Q: What does DFT (r2SCAN) give for monoclinic La4Ag3Au (Pm, no. 6)?
A: The volume is 28.3 Å³/atom.

Task: estimate the PET-OMAD-S (machine-learned potential) result for rhombohedral Ba2MgAu6Si (R-3m, no. 166).
Answer: volume 23.9 Å³/atom

Task: estimate the rev-vdW-DF2 result for monoclinic ordered Sn0.125Ge0.875Se (Cm, no. 8).
Answer: volume 24.1 Å³/atom

Task: estimate the DFT (r2SCAN) result for cubic PbAlO3 (Pm-3m, no. 221).
Answer: volume 10.7 Å³/atom

Q: What does r2SCAN+D3(BJ) give for monoclinic HfZrS2Se2 (Pm, no. 6)?
A: The volume is 24.0 Å³/atom.

Q: What does DFT (r2SCAN) give for triclinic Pt2Au2Cu3 (P-1, no. 2)?
A: The volume is 14.4 Å³/atom.

Q: What does DFT (r2SCAN) give for SrNiSn2Pb (Imm2)?
A: The volume is 25.5 Å³/atom.

Q: What does DFT-PBEsol give for trigonal Co5RuNi6Cu3 (P31m, no. 157)?
A: The volume is 10.8 Å³/atom.

Task: estimate the DFT-PBEsol result for tetragonal KInTe2 (I4/mcm, no. 140).
Answer: volume 33.2 Å³/atom
As measured, it has a volume of 33.53 Å³/atom (diffraction).

Q: What does PET-OMat-S (machine-learned potential) give for orthorhombic CuAgIn2Sb2S8 (Imm2, no. 44)?
A: The volume is 22.8 Å³/atom.

Task: estimate the EAM (force field) result for FeCoPt (Cmcm).
Answer: volume 11.8 Å³/atom

Task: estimate the PET-OMAD-S (machine-learned potential) result for YGa2AlN4 (Pmm2).
Answer: volume 12.5 Å³/atom

Q: What does hybrid DFT (HSE06) give for EuCo2Si2 (I4/mmm)?
A: The volume is 15.6 Å³/atom.

Q: What does WC give for monoclinic Mg3Tl4Al2 (C2/m, no. 12)?
A: The volume is 23.2 Å³/atom.

Task: estimate the DFT-PBEsol result for TaRh3 (P63/mmc).
Answer: volume 14.2 Å³/atom
In the lab, TaRh3 (Pm-3m) shows a volume of 14.38 Å³/atom (diffraction).

Q: What does DFT-PBEsol give for MnFe5Ni6 (C2/m)?
A: The volume is 10.8 Å³/atom.

Task: estimate the DFT-PBEsol result for orthorhombic Re3Fe3AlGa (Fmmm, no. 69).
Answer: volume 13.1 Å³/atom

Task: estimate the PET-MAD-S 1.6 (machine-learned potential) result for tetragonal CsHBr2 (I4/mcm, no. 140).
Answer: volume 34.6 Å³/atom

Q: What does DFT-PBEsol give for monoclinic PtAgCu2Al6 (Cm, no. 8)?
A: The volume is 15.6 Å³/atom.

Task: estimate the DFT (r2SCAN) result for orthorhombic Fe3Ir3Co8 (Cmmm, no. 65).
Answer: volume 12.0 Å³/atom

Task: estimate the DFT (r2SCAN) result for LaIrSb (P-62m).
Answer: volume 23.2 Å³/atom

Q: What does DFT-PBEsol give for Ni3Fe3Cu2 (Cmmm)?
A: The volume is 11.0 Å³/atom.

Task: estimate the DFT-PBEsol result for orthorhombic LaScHfPt2 (F222, no. 22).
Answer: volume 22.3 Å³/atom

Q: What does MACE-MPA-0 (machine-learned potential) give for tetragonal TiPd2Zn3 (P4mm, no. 99)?
A: The volume is 15.0 Å³/atom.